| Crystal | Space group | Case | Method | Remark | Result | expt. |
|---|---|---|---|---|---|---|
| AsTeSe2 | P1 | - | hybrid DFT (HSE06) | - | volume 44.0 Å³ per atom | - |
| La7 Nb3 O30 W4(001) surface | P-1 | - | DFT (r2SCAN) | - | surface energy 0.51 J/m² | - |
| AgZn2InTe4 | I-4 | - | HSE06+D3 | - | magnetic moment 0.00 μB per atom | - |
| Be1 Cd3 Se4 | I-42m | - | r²SCAN, of the electrons alone, at long wavelengths | - | birefringence 0.027; refractive index 2.518 | - |
| Li3 O16 Sc1 Ti5 Zn3 | P21 | - | hybrid DFT (HSE06) | - | formation energy -2.77 eV per atom | - |
| NbCoSn | F-43m | (331) surface, no spin | DFT (r2SCAN) | may be polar | surface energy 2.37 J/m² | - |
| CaCu5-type YCu5 | P6/mmm | - | r²SCAN, for the best-conducting or the mean polarisation | above a zero of ε1 at 3.98 eV that is too damped to count | energy of the lowest plasmon for the best-conducting or the mean polarisation 12.59 eV | - |
| Ba1 Cu2 Ge1 S4(10-12) surface | P3121 | - | DFT (r2SCAN) | - | ionization energy 4.96 eV | - |
| ordered In0.5Ga0.5PS4 | P222 | - | r²SCAN+rVV10 | - | volume 27.0 Å³ per atom | - |
| C15 ZrV2 | - | - | DFT (r2SCAN) | - | volume 17.0 Å³ per atom | volume 17.01 Å³/atom (diffraction) |
| Ba2 In1 Se5 Y1(010) surface | Cmc21 | - | DFT (r2SCAN) | - | surface energy 0.39 J/m² | - |
| HgBeTe2 | I-42d | temperature: 600, bands: hse06, carriers: electrons, doping: 19 | AMSET without the carriers' screening of phonons (r²SCAN's bands fitted to HSE06's, with spin-orbit coupling) | - | share of polar phonons in the pure crystal's scattering of electrons at 600 K 92 %; rate at which polar phonons scatter electrons in the pure crystal at 600 K 122.3 per ps; Seebeck coefficient with 10¹⁹ electrons per cm³ at 600 K by AMSET -361 μV/K | - |